Calculated properties

Mg4TeSe3 [P-43m], Cl substituting for Se, 1 in 12 by DFT (LDA) (remark: doubtful: the moment doesn't fit the electron count, so bands are partly filled on this k-mesh) => net spin magnetisation per cell 0.750 Bohr magnetons, largest local magnetic moment (spin contribution) 0.083 Bohr magnetons
Al2O3, (100)-oriented slab, ~12 Å thick, outermost Al replaced by In by GLLB-SC => theoretical minimum direct band gap 5.637 eV
TaV4(1 1 0) surface [C2/m, #12], 4.1 Å thick film by DFT-PBE => near-Fermi-level density of states (DOS, window half-width ≈ 0.2 eV) 1.997 states/eV per atom
α-quartz SiO2(0001) surface, 5.5 Å thick film by DFT (LDA) => ionization potential (IP) 8.6 eV [observed: SiO2 (amorphous): ionisation energy = 9.4 eV]
WCoCuAl(1 1 0) surface [P4mm, #99], 3.9 Å thick film by DFT-PBEsol => work function 4.5 eV
ScGaAl2P4 [P4/mmm], neutral P vacancy (next to 4 Al, 1 Ga and 1 Sc), under +3% of biaxial strain in the (001) plane, 32-atom cell by DFT (r2SCAN) => mean radial displacement of the defect's first coordination shell (positive outward) 0.185 Å, maximum host-atom displacement Δr_max 0.222 Å
AgNO2 [Imm2, #44], freestanding sheet, thickness of 3 layers by r2SCAN+D3(BJ) => ionization potential (IP) 6.5 eV
GeSi2N4 [P2_1/m, #11] by hybrid DFT (HSE06) => theoretical energy gap 4.9 eV
zinc-blende CdS [F-43m], (110) surface, 12.5 Å film by DFT-PBE => E_vac − E_CBM 4.5 eV [observed: CdS (P63mc): electron affinity = 4.5 eV]
trigonal Te [P3121], P substituting for Te, 1 in 27 by DFT (LDA) => theoretical occupied-unoccupied gap 0.000 eV
Ga3Al2As5 [R3m, #160], Se-on-As substitution (site 1 of 5), sublattice concentration 1/20 by DFT-PBEsol (remark: doubtful) => energy of substitution 0.3 eV
CdZnS2(11-20) surface [P3m1, #156], 7.9 Å thick film by PBE0@PBE => ionization potential (IP) 7.3 eV
Ge2N2O [Cmc2_1, #36] by SevenNet-0 (machine-learned potential) => mean atomic volume 14 Å³ per atom [observed: volume = 13.68 Å³/atom (diffraction)]
Bi2O2Se [I4/mmm], neutral Se-on-Bi antisite, 25-atom cell by DFT-PBEsol (remark: doubtful: the moment doesn't fit the electron count, so bands are partly filled on this k-mesh) => net spin magnetisation per cell 0.501 Bohr magnetons, largest local magnetic moment (spin contribution) 0.148 Bohr magnetons
MgZnO2(0 1 0) surface [C2/m, #12], 7.5 Å thick film by DFT-PBEsol => E_surf 1.9 J m⁻²
CoPd2Ni [Cmmm, #65] by PET-OMat-S (machine-learned potential) => mean atomic volume 13 Å³ per atom
BaSrCl4 [P4/mmm, #123] by DFT-PBEsol => static dielectric constant 8
BN [P-6m2, #187], freestanding sheet, thickness of 2 layers by r2SCAN+rVV10 => energy of cleavage 0.4 J m⁻²
Re3MoSb2S4 [Pm, #6] by SCAN (remark: doubtful: it includes the strain energy of another functional's geometry) => formation energy from the elements -0.2 eV/atom
ZnSiCS [R3m, #160], freestanding sheet, thickness of 3 layers by PBE+D3(BJ) => energy of cleavage 0.5 J m⁻²
SiGeO4(1 0 0) surface [P-42_1m, #113], 8.7 Å thick film by DFT (r2SCAN) => ionization potential (IP) 8.8 eV
Al3NP2 [P3m1], (11-20) surface, 5.4 Å film by DFT-PBEsol => E_vac − E_CBM 4.7 eV
AlInPAs [I2_12_12_1, #24] by PET-OMAD-S+D3(BJ) (machine-learned potential) => alloy formation enthalpy from the P-4m2 parent compounds In2PAs and Al2PAs -1.831 meV/atom
NbO2 [C2/m] by DFT-PBEsol => lattice parameter a 13.13 Å, b-axis lattice constant 3.870 Å, c 6.754 Å, crystal density 5.187 g cm⁻³, mean NN distance 1.927 Å, conventional unit-cell parameter β 111.2 degrees [observed: NbO2 (I41/a): density = 5.9 g/cm³ (single crystal, 293 K)]